First-principles data

Task: estimate the DFT (PBEsol) result for monoclinic YInAlN₃ in C2/m.
Answer: atomic volume 12.0 Å³/atom

Q: What does TPSS give for rhombohedral ScGaN₂ in R-3m?
A: The atomic volume is 10.6 Å³/atom.

Task: estimate the SevenNet-l3i5 (machine-learned potential) result for rhombohedral AuLuSSe in R3m.
Answer: atomic volume 26.4 Å³/atom

Q: What does PET-OMat-S (machine-learned potential) give for vacancy-ordered double perovskite rubidium hexaiodopalladate?
A: The atomic volume is 41.7 Å³/atom.
When it is measured, the volume is 38.87 Å³/atom (diffraction).

Task: estimate the rev-vdW-DF2 result for Ge4SSe2Te in Pm (-1.5% uniaxial strain along [100]).
Answer: atomic volume 24.1 Å³/atom

Q: What does DFT (PBEsol) give for trigonal K₂AgCl₃ in P-3m1?
A: The atomic volume is 26.2 Å³/atom.

Q: What does DFT (PBE) give for WGa2B2 in Imm2 (-0.8% biaxial strain in the (100) plane)?
A: The atomic volume is 12.7 Å³/atom.

Task: estimate the revTPSS result for hexagonal CdBi₂ in P6/mmm.
Answer: atomic volume 29.0 Å³/atom